Computed values

Task: estimate the GGA-PBEsol result for NiSi (No. 129) (remark: without LO-TO splitting).
Answer: top zone-centre optical mode 417 1/cm
When NiSi (Pnma) is measured, the highest zone-centre phonon is 398 cm⁻¹ (film, Raman scattering at room temperature).

Task: estimate the PBEsol+D3(BJ) result for CdGePAs (I212121).
Answer: volume per atom 23.3 A^3/atom

Q: What does GGA-PBEsol give for TiRh3In2 (No. 123) (remark: without LO-TO splitting)?
A: The top zone-centre optical mode is 267 1/cm.

Task: estimate the MACE-MPA-0 (machine-learned potential) result for MgY2Rh2 (No. 71).
Answer: volume per atom 21.3 A^3/atom

Q: What does optB88-vdW give for MgInAlSe2S2 (No. 5) (remark: doubtful: it includes the strain energy of another functional's geometry)?
A: The E_form is -1.06 eV per atom.

Q: What does PET-OMAD-S (machine-learned potential) give for BaCu2Si2N (No. 69)?
A: The volume per atom is 16.2 A^3/atom.

Task: estimate the PET-OMAD-S (machine-learned potential) result for In5GaAs2P4 (C2).
Answer: volume per atom 25.3 A^3/atom

Q: What does r2SCAN+rVV10 give for TlHI2 (No. 15) (remark: doubtful)?
A: The reciprocal of the direction-averaged inverse hole effective mass is 0.943 m_e.

Task: estimate the HISS result for AuCuGa2Te3Se (No. 8).
Answer: volume per atom 26.9 A^3/atom

Q: What does HSE give for NaBeBi (P63/mmc) (remark: without LO-TO splitting)?
A: The top zone-centre optical mode is 498 1/cm.

Q: What does MACE-MPA-0 (machine-learned potential) give for ordered Hf0.5Zr0.5TaGe (No. 107)?
A: The volume per atom is 18.6 A^3/atom.

Q: What does HSE give for YTiPdCu (F-43m)?
A: The E_form is -0.40 eV per atom.